Calculated properties

D88 Zr₅Si₃, compare: mixture by DFT (LDA) -> calculated E_g (LDA) 0.00 eV [expt.: band gap 0 eV (a metal, no gap)]
NiAs-type PtSb, compare: mixture by DFT (LDA) -> calculated E_g (LDA) 0.00 eV [expt.: band gap 0 eV (B8_1, a metal, no gap)]
BiCuOTe [P4/nmm], compare: mixture by DFT (LDA) -> calculated E_g (LDA) 0.00 eV [expt.: band gap 0.4 eV (optical measurement)]
WFe₄Al₃ [Im3̄m], compare: mixture by DFT (LDA) -> calculated E_g (LDA) 0.00 eV
Ba2LaAl2NbO9 [P-3m1], compare: mixture by DFT (LDA) -> calculated E_g (LDA) 2.96 eV
Mg₃BeSe₄ [I4̄2m], compare: mixture by DFT (LDA) -> calculated E_g (LDA) 2.70 eV
ScCuGe [P6̄2m], compare: elements by DFT (LDA) -> calculated E_g (LDA) 0.00 eV
HgB₂S₄ [I4̄], compare: mixture by DFT (LDA) -> calculated E_g (LDA) 1.57 eV